Simulation summary

Crystal	Symmetry	Case	Theory	Remark	Result	experimental value
Co4Ra3RbO12	#25	-	r2SCAN+U	the crystal is unstable	O2 release energy -0.63 eV per molecule	-
YLuCl6	#148	-	r2SCAN+rVV10	-	V/N 26.6 A^3/atom	-
Pd9Ca2B5	#156	-	DFT-r2SCAN	-	E_f -0.36 eV per atom	-
RuLi3O4	#13	bands: r2scan	DFT-r2SCAN	-	frontier d-band width W 1.30 eV; t_max (frontier d bands) 0.202 eV; energy spread of the frontier d-orbital levels 0.13 eV	-
FeCrB8	#14	-	DFT-PBE	-	maximum atomic magnetic moment μ_max 0.53 Bohr magnetons; Js 0.00 T; unsigned degree of spin polarisation at EF 0.0 %; min(E_non-FM) − EFM -3.2 meV per magnetic atom	-
LuLiAs	#129	-	DFT-PBE	-	E_f -0.94 eV per atom	-
CsTaS5	P21	-	r2SCAN+rVV10	-	total magnetic moment per atom 0.00 μB per atom	-
Tl2NbVO6	Imm2	-	DFT-HSE06	-	theoretical smallest direct band-gap energy Eg,dir 1.72 eV	-
PbAgSr	#194	-	DFT-r2SCAN	-	theoretical band gap 0.00 eV	-
Fe2BaSe2S2	#12	transition: Néel	r2SCAN fit to orders	-	Curie-Weiss temperature from energy mapping -1863 K; width of the magnon spectrum from mapping the energies of magnetic orders onto a spin model 485 meV; spin-wave velocity vsw from exchange constants fitted to different magnetic orders 195.0 km/s	-
K2NiF4-type MnK2F4	-	-	r2SCAN+U	-	D_calc 3.02 g cm⁻³; E_hull (compound itself excluded from the hull) 0 meV/atom	density 3 g/cm³ (K2NiF4 type, pycnometry)
TlAg3Te2	P-6	-	DFT-PBE	-	D_calc 8.15 g cm⁻³; E_hull (compound itself excluded from the hull) 42 meV/atom; atomisation energy per atom 2.51 eV per atom; density of states at the Fermi energy 0.43 per eV per atom	-
Fe3PdN	Pm-3m	-	DFT-PBE	-	V/N 11.4 A^3/atom	-
RhNi	#141	-	DFT-PBE	-	V/N 12.8 A^3/atom	-
FeTiTaO6	P42nm	-	DFT-PBE	-	E_f -2.42 eV per atom	-
Ca2Cs3Br4Cl3	#139	-	DD-r2SCANH with spin-orbit coupling	-	energy by which the lowest direct gap exceeds the band gap with the DD-r2SCANH functional 0.17 eV	-
KGeH3	Pnma	-	DFT-r2SCAN	-	E_f -0.18 eV per atom	-
Bi2CuO4	I422	-	r2SCAN+rVV10	-	V/N 15.1 A^3/atom	Bi2CuO4 (P4/ncc): volume 14.96 Å³/atom (30 K, diffraction)
BaCo4Ge4	I4/m	no spin	DFT-r2SCAN	-	D_calc 7.63 g cm⁻³; atomisation energy per atom 4.18 eV per atom; density of states at the Fermi energy 0.612 per eV per atom	-
Ta2ScGdB6	#26	-	DFT-r2SCAN	-	total magnetic moment per atom 0.00 μB per atom	-
ReK2F6	#164	-	DFT-r2SCAN	-	maximum atomic magnetic moment μ_max 1.47 Bohr magnetons; Js 0.00 T; min(E_non-FM) − EFM -2 meV per magnetic atom	-
Li2ZrS3	C2/m	-	r2SCAN+D3	-	V/N 17.6 A^3/atom	-
OsOBr	#13	no spin	r2SCAN+rVV10	-	E_f -0.22 eV per atom	-
GeBr2Cl	C2/m	-	r2SCAN+D4	-	D_calc 3.27 g cm⁻³; E_hull (compound itself excluded from the hull) 4 meV/atom	-